Sc2MoO6 (I-42m, tetragonal) by HSE => volume 12.1 Å³/atom
Ca2Rh3Zn (R-3m, rhombohedral) by r2SCAN+D3(BJ) => volume 17.3 Å³/atom
NiAuSn4 (P4/mmm, tetragonal) by PET-OMat-S (machine-learned potential) => volume 23.5 Å³/atom
Ga2Al3As5 (Cm, monoclinic), -1.6% strain applied along the [100] axis by HSE => volume 22.7 Å³/atom
In3SeS (P2/m) by GGA-PBEsol => volume 24.9 Å³/atom
Hf3NbTa4Ge4 (Amm2) by MACE-MPA-0 (machine-learned potential) => volume 18.2 Å³/atom
RuNO2F6 (Cmmm, orthorhombic), at 4.5 gigapascals by SevenNet-0+D3(BJ) (machine-learned potential) => volume 12.1 Å³/atom
Mn2CoGe (F-43m, cubic), ε_biax = -3% in the (001) plane by r²SCAN (remark: doubtful: two programs disagree under PBEsol) => volume 13.1 Å³/atom
Ba4Pt2ZnCuSb4 (Imm2, orthorhombic) by GGA-PBEsol => volume 28.9 Å³/atom
Li2SnGeSe3S (Cm, monoclinic), ε_biax = +0.8% in the (100) plane by r²SCAN => volume 24.4 Å³/atom
Rb2NaRhI4Br2 (C2/m, monoclinic), at 1 gigapascals by GGA-PBEsol => volume 33.6 Å³/atom
InGa3P4 (Pm), at 3 GPa by WC => volume 21.0 Å³/atom
AlBN2 (R3m), at 6 GPa by LAK => volume 8.1 Å³/atom
Mg6S5Se (C2/m, monoclinic) by BEEF-vdW => volume 18.5 Å³/atom
HSbS2 (C2/m, monoclinic), ε_biax = +0.8% in the (010) plane by r2SCAN+D3(BJ) => volume 21.3 Å³/atom
VHgBr4 (C2/m) by LDA (remark: not the ground state) => volume 26.1 Å³/atom
La3LuO6 (P3m1, trigonal), at 10 gigapascals by LDA => volume 13.8 Å³/atom
wurtzite magnesium telluride (P63mc, hexagonal) by GGA-PBEsol => volume 33.4 Å³/atom; vs lab value: volume 32.42 Å³/atom (diffraction)
IrPS (P213, cubic), +1.2% strain applied along the [001] axis by HSE => volume 15.1 Å³/atom
SrCaPd2Si2 (P4mm) by vdW-DF-C09 => volume 21.2 Å³/atom
PtCoO2 delafossite by r2SCAN+SOC => volume 10.2 Å³/atom
TiFe2Ga (Fm-3m) by MACE-MPA-0 (machine-learned potential) => volume 12.5 Å³/atom; vs lab value: volume 12.54 Å³/atom (diffraction)
Ti3Pt3Ge2C (I-4m2, tetragonal) by GGA-PBEsol => volume 16.2 Å³/atom
RuPtO4 (Cmmm, orthorhombic), ε_biax = +1.2% in the (001) plane by GGA-PBEsol => volume 10.7 Å³/atom